According to PBEsol, Hf2NbCN2 (space group Imm2, No. 44) has an atomic volume of 11.3 Å³ per atom. According to PBEsol, Ba3HfTi2O9 (space group Cm, No. 8) (under biaxial strain of -2.25% in the (001) plane) has an atomic volume of 12.8 Å³ per atom. According to PBEsol, RuNi (space group P4/mmm, No. 123) (+1.5% uniaxial strain parallel to [100]) has an atomic volume of 12.0 Å³ per atom. At the LDA level, GaBAsSb (space group P3m1, No. 156) shows an atomic volume of 19.1 Å³ per atom. At the PBEsol level, NiAs-type TiSb (space group P63/mmc) (+1% uniaxial strain along [0001]) shows an atomic volume of 21.3 Å³ per atom. In the lab, unstrained TiSb (P63/mmc) shows a volume of 22.91 Å³/atom (diffraction). According to PET-MAD-S 1.6 (machine-learned potential), HfSi3C4 (space group P3m1) has an atomic volume of 11.7 Å³ per atom. At the PBEsol level, HfZr2TiO8 (space group C222, No. 21) shows an atomic volume of 13.4 Å³ per atom. According to PBE, AuGaOS (space group P3m1, No. 156) has an atomic volume of 17.4 Å³ per atom. According to PET-MAD-S 1.6 (machine-learned potential), tetragonal CaTiO3 perovskite (+0.75% uniaxial strain parallel to [100]) has an atomic volume of 11.2 Å³ per atom. Experiment gives unstrained CaTiO3 (I4/mcm) a volume of 11.76 Å³/atom (298 K, diffraction). At the PBEsol level, Na2H2OTe (space group Pm) shows an atomic volume of 18.7 Å³ per atom. According to LDA, In3Ga2Sb5 (space group R3m, No. 160) (under biaxial strain of +0.75% in the (0001) plane) has an atomic volume of 31.8 Å³ per atom. At the LDA level, SnGe3Te4 (space group Cm, No. 8) shows an atomic volume of 27.5 Å³ per atom.